## Al2Ti5C3 in #166, +1% uniaxial strain along [0001]
DFT-PBE results
density of states N(E) averaged over approximately E_F ± 0.2 eV: 0.324 states/eV per atom
strain energy per atom: 1.104 meV atom⁻¹
uniaxial normal stress (compression negative): 2.585 GPa

## VO2F in #123
DFT (LDA) results
calculated E_gap: 0.0 eV

## Ge2In2O5 in #164
rev-vdW-DF2 results
orientationally averaged effective hole mass (harmonic average): 1.190 mₑ

## SnC7 in #215
DFT (LDA) results
remark: doubtful
electron effective mass: 0.48 mₑ

## Nb2Ta3C5 in #12, +1% biaxial strain in the (001) plane
MACE-MPA-0 (machine-learned potential) results
V/N: 11 Å³/atom

## CuRuBC in #38
DFT-PBEsol results
density: 8.685 g/cc
nearest-neighbor distance averaged over all atoms: 1.877 Å
length of lattice vector a: 2.730 Å
b-axis lattice constant: 3.513 Å
cell length c: 7.474 Å
mean bond length between the Ru site and its 7 nearest neighbours: 2.293 Å

## Co2Fe2N in #123
optB88-vdW results
density of states N(E) averaged over approximately E_F ± 0.2 eV: 0.989 states/eV per atom
spin polarization ratio near the Fermi energy: -32.68 %
maximum local spin moment: 2.289 Bohr magnetons

## double perovskite RuLa2LiO6, -1.5% biaxial strain in the (100) plane
PET-OMat-S (machine-learned potential) results
remark: not the ground state
V/N: 12 Å³/atom
observed: unstrained RuLa2LiO6 (P21/c): volume = 12.20 Å³/atom (diffraction)

## ZrHfGe2O8 in #82, -2% biaxial strain in the (001) plane
DFT-PBE results
electron effective mass: 0.82 mₑ

## Sn2Pd2TaSc in #160
BLYP results
enthalpy of formation: -0.5 eV/atom

## HfO2 in #137
DFT-PBE results
V/N: 11 Å³/atom
observed: HfO2 (P21/c): volume = 11.53 Å³/atom (diffraction)

## Al2GaBSb4 in #156
SevenNet-0 (machine-learned potential) results
bulk modulus B_0: 47 GPa

## GaAl3Sr in #67
DFT-PBE results
density of states N(E) averaged over approximately E_F ± 0.4 eV: 0.266 states/eV per atom
energy relative to the I-4m2 ordering: -2.672 meV atom⁻¹

## WVNb3C5 in #160
DFT-PBEsol results
enthalpy of formation: -0.4 eV/atom

## hexagonal InGaO3 in P63/mmc
DFT-PBE results
orientationally averaged effective hole mass (harmonic average): 1.559 mₑ

## ReMoSe3Te in #156, at 1.5 GPa
DFT-r2SCAN results
density of states N(E) averaged over approximately E_F ± 0.2 eV: 0.351 states/eV per atom
spin polarization ratio near the Fermi energy: 77.94 %
maximum local spin moment: 0.964 Bohr magnetons

## MnCl2 in #12, +1% uniaxial strain along [100]
rev-vdW-DF2 results
maximum local spin moment: 4.402 Bohr magnetons
strain energy per atom: 0.259 meV atom⁻¹
uniaxial normal stress (compression negative): 0.498 GPa

## Ga2Pt4MnRe in #166, at 1.5 GPa
DFT-PBEsol results
remark: doubtful: the cell may not be fully relaxed
maximum local spin moment: 3.598 Bohr magnetons

## HgCdSSe in #156, +1.6% uniaxial strain along [0001]
DFT-PBEsol results
calculated E_gap: 0.0 eV

## Si3GeN4SeO in P1, P1 order with 46% unlike pairs
DFT-PBEsol results
V/N: 13 Å³/atom

## VPF in #65
PW91 results
remark: not the ground state
net spin moment: 0.4 Bohr magnetons per atom

## AgBiO2 in #194
DFT-PBE results
density: 7.642 g/cc
nearest-neighbor distance averaged over all atoms: 2.158 Å
length of lattice vector a: 3.696 Å
cell length c: 12.81 Å
mean bond length between the Bi site and its 6 nearest neighbours: 2.415 Å

## TiHfN2 in #123, on the lattice of HfZrN2
DFT-PBEsol results
remark: without LO-TO splitting
maximum zone-center phonon frequency (no LO-TO splitting): 470 cm-1

## Al3Ga2Sc3N8 in #6
DFT-r2SCAN results
V/N: 12 Å³/atom